First-principles data

trigonal MgCo3O4 (space group P3m1, #156) by MACE-MPA-0 (machine-learned potential) (remark: not the ground state) => volume 12.4 Å³ per atom
triclinic CaGe2O5 (space group P-1, #2), +3% uniaxial strain along [010], other dimensions held by PBE => calculated smallest direct gap 2.204 eV
tetragonal ZrS2 (space group I41/amd, #141) by HSE06 => calculated smallest direct gap 1.609 eV
zinc-blende CdTe (space group F-43m, #216), at 4 GPa by PBEsol (remark: doubtful) => mean electronic relative permittivity 8.861 [observed: CdTe (zincblende, F-43m) at ambient pressure: electronic permittivity 7.18]
Na2TaNbO6 (space group R-3), -3% uniaxial strain along [0001] by GW (G₀W₀@PBEsol) => calculated band gap 3.52 eV
ordered AlSe0.5S0.5, nanosheet, +2% biaxial strain in its plane by r2SCAN => lowest optical phonon at the zone centre (negative if imaginary) 78.15 cm⁻¹
orthorhombic ordered Cd0.25Zn0.75 (space group Pmm2, #25), -0.8% uniaxial strain along [010] by PBEsol (remark: doubtful: it relaxed to a cell whose proportions differ from the given one's by over 8%) => density of states within about 0.2 eV of the Fermi level 0.242 states/eV per atom, mean Fermi velocity 9.618 10⁵ m/s, energy relative to the unstrained cell 0.096 meV/atom, uniaxial stress, positive in tension -0.681 GPa
trigonal LiInS2 (space group P3m1, #156) by PET-MAD-S 1.6 (machine-learned potential) => shear modulus (Hill average) 15.52 GPa, Young's modulus (Hill average) 40.88 GPa, elastic constant C11 70.86 GPa, elastic constant C12 35.25 GPa, elastic constant C13 19.56 GPa, elastic constant C33 53.11 GPa
TaMo5N6 (space group C2/m), at 2 GPa by PBEsol => lattice constant a 12.36 Å, lattice constant b 2.839 Å, lattice constant c 7.507 Å, density 10.42 g/cm³, mean distance to the nearest neighbour 2.152 Å, shortest distance from Ta to its first shell of neighbours 2.162 Å
sulvanite Cu3NbS4 (space group P-43m) by TPSS => volume 21.1 Å³ per atom [observed: volume 20.80 Å³/atom (294 K, diffraction)]
tetragonal AgAlH4 (space group I41/a, #88), on the lattice of NaAlH4 by PBEsol (remark: without LO-TO splitting) => highest zone-center phonon frequency 1484 cm⁻¹
orthorhombic Ge2N2O (space group Cmc21, #36), +2% biaxial strain in the (100) plane by LDA => volume 13.8 Å³ per atom [observed: unstrained Ge2N2O (Cmc21): volume 13.68 Å³/atom (diffraction)]
hexagonal Y2InGaO6 (space group P-6m2, #187), at 1.5 GPa by HSE06@PBE => calculated band gap 3.73 eV
h-BN, +3% uniaxial strain along [0001], other dimensions held by GW (G₀W₀@PBE) => calculated band gap 5.33 eV [observed: unstrained BN (hexagonal, P63/mmc): band gap 6.4 eV (approximate)]
In4AlN2As3 (space group R3m) by PET-OMAD-S (machine-learned potential) => volume 21.5 Å³ per atom
PtS2, sheet, +4% biaxial strain in its plane by GFN1-xTB (tight binding) => calculated smallest direct gap 1.224 eV
HfTiO4 (space group P-3m1), on the lattice of HfSiO4 by HSEsol => calculated smallest direct gap 5.816 eV
trigonal CaMgTe2 (space group P3m1, #156), +2.4% biaxial strain in the (0001) plane by PBEsol => volume 38.6 Å³ per atom
rhombohedral GaZnInO4 (space group R3m, #160) by LDA => mean electron effective mass 0.20 electron masses [observed: GaZnInO4 (R-3m): electron mass 0.2 m_e (Seebeck coefficient against carrier density)]
monoclinic Au3Sn3Si (space group Cm, #8) by WC => density of states within about 0.2 eV of the Fermi level 0.358 states/eV per atom
shandite Co3In2S2 by RPBE => calculated band gap 0.00 eV [observed: band gap 0 eV (a metal, no gap)]
trigonal Ti3Mo3C2N4 (space group P-3m1, #164) by PET-MAD-S 1.6 (machine-learned potential) => volume 10.2 Å³ per atom
WAsBr, nanosheet, +2% biaxial strain in its plane by PET-OMAD-S (machine-learned potential) => lowest optical phonon at the zone centre (negative if imaginary) 136.1 cm⁻¹
hexagonal BaW6O18 (space group P6mm, #183), +3% biaxial strain in the (0001) plane, other dimensions held by r2SCAN => density of states within about 0.4 eV of the Fermi level 0.178 states/eV per atom